DFT results

Tin on the aluminum site (site 1 of 3) in Al6P2NAs3 (P31m) (sublattice concentration 1/18) was studied in MACE-MPA-0+D3(BJ) (machine-learned potential), where its energy of substitution equals 1.24 eV. Within PET-OMat-S+D3(BJ) (machine-learned potential), silicon on the boron site in Al3BSb2As2 (Pmm2) (sublattice concentration 1/4) is found to have an energy of substitution of -1.00 eV. Within DFT (PBE), Pt substituting for Cu in CuHf2Sb3 (P-4m2) (1 in 4) is found to have an energy of substitution of -1.06 eV. Within DFT (PBE), Ge3Si6C (Cm) (remark: doubtful: the gap is so narrow that the bands may be crossed or inverted) is found to have a calculated lowest direct bandgap of 0.410 eV. HInO2 (Pmn2_1) was studied in DFT (PBE), where its average volume per atom equals 10.4 Å³/atom. Measurements on it find a volume of 9.80 Å³/atom (diffraction). CrF2 (010) (P2_1/c) (6.9 Å slab) was studied in PBEsol+U, where its maximum local spin moment equals 3.746 Bohr magnetons. ordered Co2Hf0.5Zr0.5Si2 (010) (C2/m) (3.7 Å slab) was studied in PW91, where its DOS within ~0.2 eV of E_F equals 0.864 states/eV per atom. Within PBEsol+D3(BJ), ordered Sn0.5Si0.25Ge0.25O2 (Immm) is found to have a CBM effective mass of 0.23 m_e.